First-principles data

Ti3Se5S, atomically thin sheet, in-plane ε_xx = ε_yy = +1.5% by r2SCAN meta-GGA -> DOS within ~0.2 eV of E_F 0.125 states/eV per atom
ordered Sn0.5Ge0.5Te (R-3m), under biaxial strain of -1% in the (11-20) plane by DFT (PBEsol) -> E(ε) − E(0) 2.046 meV atom⁻¹, average in-plane normal stress (+ tensile, − compressive) -1.156 GPa
Ti3GeO8 (Pm) by DFT (PBEsol) -> theoretical lowest direct bandgap 3.070 eV
SnPbSi2Ge4 (Fmm2), under biaxial strain of -4.5% in the (001) plane by PET-MAD-S 1.6 (machine-learned potential) -> average volume per atom 24.5 Å³/atom
Ge2BiSb3Te8 (Cm), 1 GPa by MACE-MPA-0 (machine-learned potential) -> average volume per atom 30.1 Å³/atom
La3GdPt4Bi4 (P-43m), +1.5% uniaxial strain parallel to [001] by MACE-MPA-0 (machine-learned potential) -> E(ε) − E(0) 1.742 meV atom⁻¹, σ (uniaxial, tension positive) 1.312 GPa
ordered In0.75Ga0.25N (P-43m) by PET-OMAD-S (machine-learned potential) -> bulk modulus 141 GPa
wurtzite gallium monoarsenide by DFT (PBEsol) -> speed of sound (shear waves, polycrystal) 2.841 km/s, Debye temperature (elastic) 331.7 K; vs measured: GaAs (F-43m): transverse speed of sound = 3.35 km/s (300 K); GaAs (cubic, F-43m): Debye temperature = 344 K
In3GaTe4 (I422), +0.75% biaxial strain in the (001) plane by DFT (PBEsol) -> E(ε) − E(0) 0.477 meV atom⁻¹, average in-plane normal stress (+ tensile, − compressive) 0.375 GPa
cubic barium zirconium oxide, under biaxial strain of +3% in the (001) plane by AM05 -> theoretical band-gap energy 2.91 eV; vs measured: unstrained BaZrO3 (cubic perovskite, Pm-3m): band gap = 5.3 eV
antimony(III) iodide, atomically thin sheet, in-plane ε_xx = ε_yy = -1.6% by HSE06@PBE -> theoretical lowest direct bandgap 2.991 eV
ordered HfS0.5Se1.5 (P3m1), under biaxial strain of -1.5% in the (0001) plane by PBE+D3(BJ) (remark: doubtful: the gap is so narrow that the bands may be crossed or inverted) -> theoretical band-gap energy 0.04 eV; vs measured: unstrained HfS0.5Se1.5 (alloy, P-3m1): band gap = 1.35 eV (300 K, optical absorption edge)
FeCoNiAl (P4mm), applied [100]–[001] shear of +3% by DFT-LDA -> net magnetic moment μ 1.13 μB per atom
LuBi2O4Cl (P4/mmm) by DFT (PBE) -> average volume per atom 17.3 Å³/atom; vs measured: volume = 16.18 Å³/atom (diffraction)
InCu7O4 (C2/m) by HSE06 hybrid DFT -> theoretical band-gap energy 1.08 eV
Fe3Co2Ni7 (Pmm2), +2.4% biaxial strain in the (001) plane by MACE-MPA-0 (machine-learned potential) -> E(ε) − E(0) 9.127 meV atom⁻¹, average in-plane normal stress (+ tensile, − compressive) 5.126 GPa